Q: What does PBEsol give for ScAuAg [P4/mmm]?
A: The E_form is -0.61 eV/atom.

Task: estimate the PET-OMat-S (machine-learned potential) result for BiSbSTe2 [Cm] (remark: doubtful: it relaxed to a cell whose proportions differ from the given one's by over 8%).
Answer: E_form 0.07 eV/atom

Task: estimate the r2SCAN result for Ti5NbIr6 [Immm].
Answer: E_form -0.93 eV/atom

Task: estimate the PET-OMAD-S (machine-learned potential) result for Tl2GeSe3 [P-1].
Answer: E_form -0.33 eV/atom

Task: estimate the AM05 result for MgY2Ag [P4/mmm] (remark: doubtful: it includes the strain energy of another functional's geometry).
Answer: E_form -0.19 eV/atom

Q: What does r2SCAN give for Zr2MnIr2CuAl2 [Fmm2]?
A: The E_form is -0.64 eV/atom.

Q: What does r2SCAN give for Mo2Ru3 [I4/mmm]?
A: The E_form is 0.23 eV/atom.

Task: estimate the PET-OMat-S (machine-learned potential) result for A15 V3Ge.
Answer: E_form -0.33 eV/atom
As measured, V3Ge (Pm-3n) has a formation enthalpy of -141.2 kJ/mol (cubic, 298 K).

Q: What does HSE06 give for Cs4RbKAs2 [P-6m2]?
A: The E_form is -0.32 eV/atom.

Task: estimate the vdW-DF result for NaLi5O6 [R32] (remark: doubtful: it includes the strain energy of another functional's geometry).
Answer: E_form -1.55 eV/atom

Q: What does HSE06 give for Fe2Co3Pd4 [C2/m] (remark: doubtful: it includes the strain energy of another functional's geometry)?
A: The E_form is -0.27 eV/atom.

Q: What does SCAN give for Pb2CdSn2S5 [R-3m] (remark: doubtful: it includes the strain energy of another functional's geometry)?
A: The E_form is -0.53 eV/atom.

Q: What does SevenNet-0 (machine-learned potential) give for BaCaTi2O6 [P4/mmm]?
A: The E_form is -3.11 eV/atom.

Task: estimate the HSE06 result for LaCsSe2 [R-3m].
Answer: E_form -2.01 eV/atom

Q: What does GAM give for MgCd3SeTe3 [Amm2] (remark: doubtful: it includes the strain energy of another functional's geometry)?
A: The E_form is -0.41 eV/atom.

Task: estimate the r²SCAN+SOC result for Fr4CaP2 [R-3m].
Answer: E_form -0.34 eV/atom

Q: What does MS2 give for Ca2TaIr4Si3 [P-4m2] (remark: doubtful: it includes the strain energy of another functional's geometry)?
A: The E_form is -0.67 eV/atom.

Q: What does SevenNet-0 (machine-learned potential) give for Fe3As [Pm-3n]?
A: The E_form is -0.10 eV/atom.

Q: What does r2SCAN give for C4H7BrINS2 [Cc]?
A: The E_form is -0.17 eV/atom.

Task: estimate the MS-PBEl result for ZrIn2 [I41/amd] (remark: doubtful: it includes the strain energy of another functional's geometry).
Answer: E_form -0.39 eV/atom
Measurements on ZrIn2 (I41/amd) find a formation enthalpy of -114.6 kJ/mol, or -0.3959 eV/atom (298 K, drop solution calorimetry in liquid aluminium).

Task: estimate the HSE06 result for TlGeBiI6 [P312].
Answer: E_form -0.58 eV/atom

Task: estimate the PET-MAD-S 1.6 (machine-learned potential) result for Cd6STeSe4 [C2/m].
Answer: E_form -0.62 eV/atom

Q: What does PBEsol give for La3Cu2Ge4 [C2/m]?
A: The E_form is -0.77 eV/atom.

Task: estimate the vdW-DF-cx result for ZrRhGa [Pnma].
Answer: E_form -0.81 eV/atom

Task: estimate the r²SCAN+SOC result for Li3CuI4 [Amm2] (remark: doubtful: it includes the strain energy of another functional's geometry).
Answer: E_form -1.18 eV/atom

Q: What does PBEsol give for NaYbF3 [Pm-3m] (remark: doubtful: two programs disagree under PBEsol)?
A: The E_form is -3.51 eV/atom.

Task: estimate the HSE06 result for Rb2GeH5F [I4mm].
Answer: E_form -0.54 eV/atom

Q: What does r2SCAN give for FeAs [I41md]?
A: The E_form is 0.10 eV/atom.
When FeAs (westerveldite, Pnma) is measured, the formation enthalpy is -43.51 kJ/mol (298.15 K).

Task: estimate the rev-vdW-DF2 result for 1T-TiS2.
Answer: E_form -1.47 eV/atom
Experiment gives TiS2 (P-3m1) a formation enthalpy of -97.3 kcal/mol (α, 298 K).

Task: estimate the SevenNet-0 (machine-learned potential) result for AgSeO3 [P21/m].
Answer: E_form -0.44 eV/atom

Q: What does PBEsol give for Ba2SiGeTe6 [P-1] (P-1 order with 0% unlike pairs)?
A: The E_form is -0.69 eV/atom.

Task: estimate the HSE06 result for Nb2TiTa5 [Imm2] (remark: doubtful: it includes the strain energy of another functional's geometry).
Answer: E_form 0.02 eV/atom